DFT results

Task: estimate the r2SCAN meta-GGA result for BiSbO3 (No. 33) (+3% uniaxial strain along [100]) (remark: without LO-TO splitting).
Answer: maximum zone-center phonon frequency (no LO-TO splitting) 669 1/cm

Q: What does DFT (PBEsol) give for Al5Ga2P4Sb3 (No. 160) (remark: without LO-TO splitting)?
A: The maximum zone-center phonon frequency (no LO-TO splitting) is 434 1/cm.

Task: estimate the DFT (PBEsol) result for GaCu2Rh (No. 123) (+3% uniaxial strain along [110], other dimensions held) (remark: without LO-TO splitting).
Answer: maximum zone-center phonon frequency (no LO-TO splitting) 236 1/cm

Q: What does PET-OMAD-S (machine-learned potential) give for CrB-type YGe (remark: without LO-TO splitting)?
A: The maximum zone-center phonon frequency (no LO-TO splitting) is 207 1/cm.

Q: What does HSE06 hybrid DFT give for MnTi3Nb2 (No. 166) (remark: without LO-TO splitting)?
A: The maximum zone-center phonon frequency (no LO-TO splitting) is 331 1/cm.

Q: What does DFT (PBEsol) give for rutile HfO2 (P42/mnm) (at 2.5 GPa) (remark: without LO-TO splitting)?
A: The maximum zone-center phonon frequency (no LO-TO splitting) is 801 1/cm.
Measurements on HfO2 (monoclinic, P21/c) at ambient pressure find a highest zone-centre phonon of 774 cm⁻¹ (highest Raman-active mode, Raman spectroscopy).

Q: What does PET-OMAD-S (machine-learned potential) give for InSc3 (No. 194) (on the lattice of Ti3In) (remark: without LO-TO splitting)?
A: The maximum zone-center phonon frequency (no LO-TO splitting) is 324 1/cm.

Q: What does DFT-LDA give for Co2Al2Si (P-3m1) (remark: without LO-TO splitting)?
A: The maximum zone-center phonon frequency (no LO-TO splitting) is 401 1/cm.

Q: What does PET-OMat-S (machine-learned potential) give for Al3GaN2Sb2 (No. 156) (remark: without LO-TO splitting)?
A: The maximum zone-center phonon frequency (no LO-TO splitting) is 657 1/cm.

Q: What does rVV10 give for MoV2S6 (R-3) (+1.6% uniaxial strain along [11-20]) (remark: without LO-TO splitting)?
A: The maximum zone-center phonon frequency (no LO-TO splitting) is 408 1/cm.

Q: What does r2SCAN+D3(BJ) give for Bi3SbSe2Te4 (No. 160) (+1.5% uniaxial strain along [1-100]) (remark: without LO-TO splitting)?
A: The maximum zone-center phonon frequency (no LO-TO splitting) is 172 1/cm.

Q: What does optPBE-vdW give for GaY2 (No. 139) (remark: without LO-TO splitting)?
A: The maximum zone-center phonon frequency (no LO-TO splitting) is 145 1/cm.

Q: What does DFT (PBEsol) give for Ir2Cu2Ni (C2/m) (remark: doubtful: it relaxed to a cell whose proportions differ from the given one's by over 8%; without LO-TO splitting)?
A: The maximum zone-center phonon frequency (no LO-TO splitting) is 281 1/cm.

Task: estimate the DFT (PBEsol) result for AuGeSb (No. 156) (remark: without LO-TO splitting).
Answer: maximum zone-center phonon frequency (no LO-TO splitting) 139 1/cm

Q: What does r2SCAN meta-GGA give for Ba2ZrPdO6 (Fm-3m) (remark: without LO-TO splitting)?
A: The maximum zone-center phonon frequency (no LO-TO splitting) is 749 1/cm.

Task: estimate the r2SCAN meta-GGA result for monoclinic zirconium dioxide (at 10 GPa) (remark: without LO-TO splitting).
Answer: maximum zone-center phonon frequency (no LO-TO splitting) 756 1/cm
Measurements on ZrO2 (monoclinic, P21/c) at ambient pressure find a highest zone-centre phonon of 753 cm⁻¹ (powder, Raman spectroscopy).

Task: estimate the r2SCAN meta-GGA result for LaRhP (I41md) (-2.4% uniaxial strain along [110]) (remark: without LO-TO splitting).
Answer: maximum zone-center phonon frequency (no LO-TO splitting) 321 1/cm

Task: estimate the DFT (PBEsol) result for PbZnLa (No. 186) (remark: without LO-TO splitting).
Answer: maximum zone-center phonon frequency (no LO-TO splitting) 165 1/cm

Q: What does r2SCAN meta-GGA give for InGeGaTe3 (I4mm) (+2% biaxial strain in the (100) plane) (remark: without LO-TO splitting)?
A: The maximum zone-center phonon frequency (no LO-TO splitting) is 157 1/cm.

Task: estimate the DFT (PBEsol) result for TiAl3 (Pmmm) (remark: without LO-TO splitting).
Answer: maximum zone-center phonon frequency (no LO-TO splitting) 334 1/cm

Task: estimate the DFT (PBEsol) result for PdNi7Si4 (No. 121) (remark: without LO-TO splitting).
Answer: maximum zone-center phonon frequency (no LO-TO splitting) 428 1/cm

Task: estimate the GFN1-xTB (tight binding) result for Al4P2AsSb (No. 38) (remark: without LO-TO splitting).
Answer: maximum zone-center phonon frequency (no LO-TO splitting) 414 1/cm

Task: estimate the PET-OMAD-S (machine-learned potential) result for In2LuBa (No. 123) (remark: without LO-TO splitting).
Answer: maximum zone-center phonon frequency (no LO-TO splitting) 108 1/cm

Q: What does DFT (PBEsol) give for AlGa4N5 (No. 119) (on the lattice of In4AlN5) (remark: without LO-TO splitting)?
A: The maximum zone-center phonon frequency (no LO-TO splitting) is 564 1/cm.

Q: What does HSE06+D3 give for ScSeCl (No. 59) (remark: without LO-TO splitting)?
A: The maximum zone-center phonon frequency (no LO-TO splitting) is 328 1/cm.

Q: What does DFT (PBEsol) give for Bi2O2Se (I4/mmm) (-1.5% biaxial strain in the (110) plane) (remark: without LO-TO splitting)?
A: The maximum zone-center phonon frequency (no LO-TO splitting) is 457 1/cm.

Task: estimate the r2SCAN meta-GGA result for YCuTe2 (No. 122) (on the lattice of CuInTe2) (remark: without LO-TO splitting).
Answer: maximum zone-center phonon frequency (no LO-TO splitting) 205 1/cm

Q: What does DFT (PBEsol) give for Ru3Zr5 (No. 123) (on the lattice of Ti5Ru3) (remark: without LO-TO splitting)?
A: The maximum zone-center phonon frequency (no LO-TO splitting) is 306 1/cm.

Q: What does MACE-MPA-0+D3(BJ) (machine-learned potential) give for ScAcTeO6 (No. 149) (remark: without LO-TO splitting)?
A: The maximum zone-center phonon frequency (no LO-TO splitting) is 681 1/cm.

Task: estimate the PET-OMat-S (machine-learned potential) result for Co2MnMg (No. 123) (-2.25% biaxial strain in the (001) plane) (remark: without LO-TO splitting).
Answer: maximum zone-center phonon frequency (no LO-TO splitting) 303 1/cm

Q: What does r2SCAN+D3(BJ) give for PtTiSSe3 (No. 6) (+1.5% biaxial strain in the (100) plane, other dimensions held) (remark: without LO-TO splitting)?
A: The maximum zone-center phonon frequency (no LO-TO splitting) is 410 1/cm.

Q: What does DFT (PBEsol) give for HfZnO3 (No. 161) (-0.75% uniaxial strain along [1-100]) (remark: without LO-TO splitting)?
A: The maximum zone-center phonon frequency (no LO-TO splitting) is 747 1/cm.